According to r²SCAN, BaZrN2O8 [P-3m1] has a mean atomic volume of 14 Å³ per atom.

At the PET-OMat-S (machine-learned potential) level, Ni5Au [P4/mmm] shows an elastic stiffness constant C44 of 97.27 GPa, a ν_VRH of 0.348, an aggregate compressional wave velocity VP of 4.899 km/s, an isotropic aggregate VS of 2.365 km/s and an elastic Debye temperature θD of 345.4 K.

According to r²SCAN, CoSnCl5F [P1] has an aggregate compressional wave velocity VP of 4.163 km/s, an isotropic aggregate VS of 2.430 km/s and an elastic Debye temperature θD of 288.7 K.

At the r²SCAN level, cobalt monosilicide [Pnma] shows a density of states within about 0.2 eV of the Fermi energy of 0.503 states/eV per atom.

At the HISS level, Hf2GaC [R-3m] (-1.5% uniaxial strain parallel to [11-20]) shows a mean atomic volume of 16 Å³ per atom.

According to r²SCAN-L, GaAlAs2 [Pmm2] (lattice parameters set to GaAlP2 values) has a theoretical lowest direct band-gap energy E_dir of 1.439 eV.

According to HSE, PdAu2Zn2 [R-3m] (at 6 gigapascals) has a min. optical phonon freq. at Γ (imag. as negative) of 103.8 cm⁻¹.

At the HLE17 level, beta-molybdenum monoboride [Cmcm] (under biaxial strain of +1.6% in the (001) plane) shows a density of states within about 0.2 eV of the Fermi energy of 0.518 states/eV per atom and an avg. Fermi velocity vF of 5.099 10⁵ m/s.

According to HLE17, Zn2MnI6 [P-31m] has a maximum local spin moment of 4.537 μB.

At the r²SCAN level, CsK2InCl6 [R3] (remark: doubtful) shows a hole conductivity effective mass (directional harmonic mean) of 5.348 m₀.

Experiment gives In0.5Ga0.5N (alloy, wurtzite, P63mc) a band gap of 1.75 eV (film, 295 K, optical absorption). At the HSE level, InGaN2 [P3m1] (-3% uniaxial strain parallel to [0001]) shows a theoretical bandgap of 1.6 eV.

At the GGA-PBEsol level, BaMgZn2 [Amm2] shows a ν_VRH of 0.318, an aggregate compressional wave velocity VP of 3.001 km/s, an isotropic aggregate VS of 1.551 km/s and an elastic Debye temperature θD of 173.6 K.

At the GGA-PBEsol level, SrAg2GeSi [I4mm] shows a resistivity–mean free path product in the basal plane of 17.26 10⁻¹⁶ Ω m², a c-axis resistivity scaling figure of merit (ρ0λ) of 11.67 10⁻¹⁶ Ω m², a ν_VRH of 0.270, an aggregate compressional wave velocity VP of 4.510 km/s, an isotropic aggregate VS of 2.533 km/s and an elastic Debye temperature θD of 308.4 K.

According to SevenNet-l3i5 (machine-learned potential), Mg3Hf2 [R-3m] (remark: without LO-TO splitting) has a highest phonon wavenumber at q = 0 (without LO–TO splitting) of 227 cm⁻¹.

According to HISS, YZnPO [R-3m] has a min. optical phonon freq. at Γ (imag. as negative) of 93.39 cm⁻¹.

At the r²SCAN+rVV10 level, TiRuIrAl [F-43m] shows a hole conductivity effective mass (directional harmonic mean) of 0.189 m₀.